DFT results

We ran r²SCAN on HfZrTiS6 (space group P3m1) and found that its formation energy is -1.34 eV per atom.
We ran r2SCAN+rVV10 on Ga2SeS (space group P-6m2) (-1.2% biaxial strain in the (0001) plane) and found that its lattice constant a is 3.623 Å, its lattice constant c is 15.90 Å, its density is 4.601 g/cm³, its mean distance to the nearest neighbour is 2.382 Å, its shortest distance from Ga to its first shell of neighbours is 2.342 Å and its longest distance from Ga to its first shell of neighbours is 2.437 Å.
When HfTe₂ (space group P3̄m1) (at 8 GPa) is calculated with r2SCAN+rVV10, the volume is 25.9 Å³ per atom.
When Co₆HfGe₃Si₃ (space group P6̄m2) is calculated with MS2, the density of states within about 0.4 eV of the Fermi level is 0.462 states/eV per atom.
We ran GGA-PBE on Ce2RuAlO6 (space group I4/m) and found that its formation energy is -2.61 eV per atom.
When CuNiCo₂ (space group P6̄m2) is calculated with MACE-MPA-0 (machine-learned potential), the volume is 11.2 Å³ per atom.
When ZrHf₂O₆ (space group I4/mmm) is calculated with GGA-PBE (remark: doubtful: it includes the strain energy of another functional's geometry), the formation energy is -3.37 eV per atom.
We ran GGA-PBEsol on Ni₂GeSi (space group P2₁/m) (+1.6% biaxial strain in the (100) plane) and found that its calculated band gap is 0.00 eV.
When MnCrS₄ (space group Cmmm) is calculated with PET-OMat-S (machine-learned potential) (remark: not the ground state), the formation energy is -0.41 eV per atom.
When KCuAgI3 (space group Pmm2) is calculated with PBE+D3, the electron effective mass is 0.21 electron masses.
When NiScRbN₂ (space group P4̄m2) is calculated with GGA-PBE, the volume is 18.9 Å³ per atom.
We ran r²SCAN on a 2D sheet of MoWS₄ and found that its electron affinity is 4.22 eV.
We ran PBE+D3(BJ) on MoW₃Se₈ (space group P6̄m2) and found that its electron effective mass is 0.49 electron masses.
When InAuBaAs₂ (space group P3m1) (+3% uniaxial strain along [0001], other dimensions held) is calculated with rev-vdW-DF2, the energy relative to the unstrained cell is 4.946 meV/atom and the uniaxial stress, positive in tension is 1.926 GPa.
We ran SCAN on Ca₂SbI (space group P3m1) and found that its formation energy is -1.43 eV per atom.
When TiTaMo6 (space group P4/mmm) (at 3 GPa) is calculated with revPBE, the density of states within about 0.2 eV of the Fermi level is 0.575 states/eV per atom.
When RuZrN₂ (space group P4/mmm) is calculated with MACE-MPA-0 (machine-learned potential), the formation energy is -0.64 eV per atom.
When CrYO₃ (space group R3̄c) (-1.5% biaxial strain in the (0001) plane) is calculated with WC+U, the magnetic moment is 0.00 μB per atom.
We ran LDA on TaSbO₅ (space group I4mm) and found that its calculated smallest direct gap is 1.831 eV.
When GaP (zinc blende, F-43m) is measured, the highest zone-centre phonon is 367 cm⁻¹ (Raman spectroscopy). We ran MS2 on wurtzite GaP (remark: without LO-TO splitting) and found that its highest zone-center phonon is 381 cm⁻¹.
When Ag (fcc, Fm-3m) is measured, the density is 10.51 g/cm³. When Ag (space group Im-3m) is calculated with GGA-PBE, the lattice constant a is 3.301 Å, the density is 9.963 g/cm³ and the mean distance to the nearest neighbour is 2.858 Å.
We ran GGA-PBEsol on zinc blende BiGa (space group F4̄3m) (-0.5% uniaxial strain along [110]) and found that its density of states within about 0.2 eV of the Fermi level is 0.095 states/eV per atom, its energy relative to the unstrained cell is 0.148 meV/atom and its uniaxial stress, positive in tension is -0.269 GPa.
When Mg2SnGeO6 (space group R3) is calculated with rigid-ion Morse (force field), the volume is 10.7 Å³ per atom.
When MoVSn2Se8 (space group Pm) (-0.8% biaxial strain in the (001) plane) is calculated with LDA, the density of states within about 0.4 eV of the Fermi level is 0.407 states/eV per atom.
We ran GFN1-xTB (tight binding) on SiGe₁₁ (space group P3m1) and found that its elastic constant C44 is 27.50 GPa, its Poisson's ratio (Hill average) is 0.298, its Vickers hardness (empirical estimate) is 4.904 GPa, its longitudinal speed of sound in a polycrystal is 4.881 km/s, its transverse speed of sound in a polycrystal is 2.617 km/s and its elastic Debye temperature is 301.1 K.
When Sc3Ga2N5 (space group C2/m) (-2.25% biaxial strain in the (001) plane, other dimensions held) is calculated with WC (remark: doubtful), the electron effective mass is 0.40 electron masses.
We ran MACE-MPA-0 (machine-learned potential) on O3-type CrNaS₂ (space group R3̄m) (-3% biaxial strain in the (0001) plane, other dimensions held) and found that its energy relative to the unstrained cell is 19.82 meV/atom and its mean in-plane stress, positive in tension is -6.022 GPa.
We ran GGA-PBEsol on CdCa₅O₆ (space group Cm) (+0.75% uniaxial strain along [100]) and found that its lattice constant a is 11.75 Å, its lattice constant b is 3.922 Å, its lattice constant c is 8.296 Å, its density is 3.552 g/cm³, its mean distance to the nearest neighbour is 2.264 Å and its shortest distance from Ca to its first shell of neighbours is 2.259 Å.
When CuZr (space group Pm3̄m) (-1.5% biaxial strain in the (001) plane) is calculated with CHGNet 0.3.0 (machine-learned potential), the energy relative to the unstrained cell is 1.440 meV/atom and the mean in-plane stress, positive in tension is -0.847 GPa.
We ran PBEsol+U on Sn2HfTiO6 (space group Amm2) (on the lattice of Pb2HfTiO6) and found that its calculated band gap is 2.00 eV.
When unstrained Te (P3221) is measured, the highest zone-centre phonon is 142 cm⁻¹ (Raman). We ran PBEsol+D4 on trigonal Te (space group P3121) (-4.5% uniaxial strain along [1-100]) (remark: without LO-TO splitting) and found that its highest zone-center phonon is 126 cm⁻¹.
We ran LDA on rhombohedral NbKO₃ (space group R3m) (started as Cc) (remark: doubtful: it includes the strain energy of another functional's geometry) and found that its energy relative to the R3m structure is 0.13 meV/atom.